rVV10 run on C8H4I2O2 (C2/c) finished: me* = 1.27 mₑ
rev-vdW-DF2 run on lead metagermanate (PbGeO3) (Pmmn) finished: harmonic average of the effective mass of holes over crystal directions = 2.006 mₑ, median of the optical transition energies = 6.160 eV
DFT-PBEsol run on Mn3Se4 (P6_3/m) finished: volume per atom = 18.8 Å3/atom
DFT (r2SCAN) run on In4CuAg2 (C2/m), 1 GPa finished: cell parameter a = 12.44 angstrom, lattice parameter b = 4.341 angstrom, cell length c = 5.734 angstrom, ρ_calc = 8.398 g/cm^3, nearest-neighbor distance averaged over all atoms = 2.675 angstrom
DFT-PBEsol run on NaMoW2Se3 (P21/m) finished: formation enthalpy = -0.52 eV/atom
hybrid DFT (HSE06) run on Zn2CdMgTe4 (Amm2) finished: formation enthalpy = -0.70 eV/atom
PET-OMAD-S (machine-learned potential) run on Rh5Hf (Cmmm), 6 GPa finished: volume per atom = 14.0 Å3/atom
DFT (r2SCAN) run on Zn5MgSe6 (R3), using the MgCd5Se6 cell parameters finished: nearest-neighbor distance averaged over all atoms = 2.627 angstrom, average distance from the Zn site to its 4 nearest neighbors = 2.628 angstrom
DFT (LDA) run on Rh2CoFe5 (I4/mmm), -2.25% isotropic strain within the (001) plane finished: density of states within about 0.2 eV of the Fermi energy = 1.012 states/eV per atom, spin polarization around the Fermi energy = -37.55 %, largest local spin magnetic moment μ_spin = 2.730 Bohr magnetons, strain energy per atom = 9.309 meV per atom, mean in-plane stress σ∥ (positive = tensile) = -4.848 GPa
DFT-PBEsol run on Zn2Na2AsP (P-4m2) finished: volume per atom = 19.3 Å3/atom
DFT (r2SCAN) run on Lu2OS2 (P2_1/c), 5 GPa finished: harmonic average of the effective mass of holes over crystal directions = 0.727 mₑ
rVV10 run on C4H12F4O2S2Pb2 (P-1), 4.5 GPa finished: calculated Eg^dir = 3.624 eV
hybrid DFT (HSE06) run on cadmium zirconate (CdZrO3) (Pnma), using the CaZrO3 cell parameters finished: calculated Eg^dir = 4.082 eV
DFT-PBEsol run on HfFe5 (F-43m), -1% biaxial strain in the (001) plane finished: density of states within about 0.2 eV of the Fermi energy = 0.924 states/eV per atom, spin polarization around the Fermi energy = -23.12 %, largest local spin magnetic moment μ_spin = 2.754 Bohr magnetons, spin-orbit-induced magnetic anisotropy energy (positive for an easy axis) = 0.009 meV per atom, magnetocrystalline anisotropy constant K (K > 0 for an easy axis) = 0.113 MJ/m³, local orbital moment on the most magnetic species = 0.054 Bohr magnetons
PET-MAD-S 1.6 (machine-learned potential) run on Ga7PAs4Sb2 (R3m), using the In7PAs4Sb2 cell parameters finished: isotropic shear modulus μ (Hill approximation) = 28.32 GPa, Hill-averaged Young's modulus = 60.79 GPa, elastic stiffness c11 = 62.50 GPa, elastic stiffness c12 = 6.29 GPa, elastic stiffness c13 = 2.69 GPa, elastic stiffness c33 = 65.29 GPa
HSE06+D3(BJ) run on C18H12Br4 (P-1), at 2 GPa finished: calculated E_gap = 1.84 eV
rev-vdW-DF2 run on Bi2Au2O2SSe (P4mm) finished: formation enthalpy = -0.61 eV/atom
DFT-PBEsol run on CoCr5 (Cmmm) (remark: doubtful) finished: total magnetic moment per atom = 0.44 μB/atom
WC run on cadmium silicon phosphide (CdSiP2) (I-42d), -0.8% uniaxial deformation along [110] finished: me* = 0.33 mₑ
DFT (r2SCAN) run on Co2LaB2 (I4/mmm), +1.5% uniaxial deformation along [001] finished: cell parameter a = 3.572 angstrom, cell length c = 10.41 angstrom, ρ_calc = 6.960 g/cm^3, nearest-neighbor distance averaged over all atoms = 2.195 angstrom, shortest B nearest-neighbour distance = 1.973 angstrom, maximum distance from B to its first-shell neighbors = 1.973 angstrom; vs experimental value: unstrained Co2LaB2 (ThCr2Si2 type, I4/mmm): a = 3.61, c = 10.2 Å (polycrystal, powder X-ray diffraction)
DFT (r2SCAN) run on Cu3Ni4 (I4/mmm), +1.5% isotropic strain within the (001) plane finished: total magnetic moment per atom = 0.36 μB/atom
hybrid DFT (HSE06) run on Nb4W2Si3Ge (Immm) finished: calculated E_gap = 0.00 eV
WC run on ScGeIO6 (P312), using the ScPbIO6 cell parameters finished: calculated E_gap = 1.86 eV
DFT (r2SCAN) run on CdHg2ZnS4 (P1) finished: formation enthalpy = -0.53 eV/atom
r2SCAN+rVV10 run on GeAs4STe6 (P-3m1) finished: ρ_calc = 6.040 g/cm^3, nearest-neighbor distance averaged over all atoms = 2.827 angstrom, cell parameter a = 4.016 angstrom, cell length c = 23.03 angstrom, average distance from the As site to its 6 nearest neighbors = 2.845 angstrom
DFT-PBEsol run on Mg2K3F7 (I4/mmm), (001) biaxial strain, ε∥ = -3%, ε⊥ = 0 finished: me* = 0.56 mₑ
HISS run on AuAg7 (C2/m) finished: calculated E_gap = 0.00 eV
DFT (LDA) run on MgNa2SiSe4 (I-42m) finished: volume per atom = 26.3 Å3/atom
DD-r2SCANH run on γ-tellurium dioxide (P2_12_12_1), under +4.5% shear between [010] and [100] finished: calculated Eg^dir = 5.408 eV; vs experimental value: unstrained TeO2 (alpha-TeO2 (paratellurite), P41212): smallest direct gap = 3.79 eV (powder, diffuse reflectance spectroscopy)
hybrid DFT (HSE06) run on α-Ga2O3 (R-3c), -1.2% biaxial strain in the (10-10) plane (remark: doubtful) finished: harmonic average of the effective mass of holes over crystal directions = 1.289 mₑ
GLLB-SC run on Ga4As3F3 (Cm) finished: me* = 0.10 mₑ
DFT (r2SCAN) run on ordered Sn0.2Ge0.8Se (Immm), -2% uniaxial deformation along [001] finished: volume per atom = 23.0 Å3/atom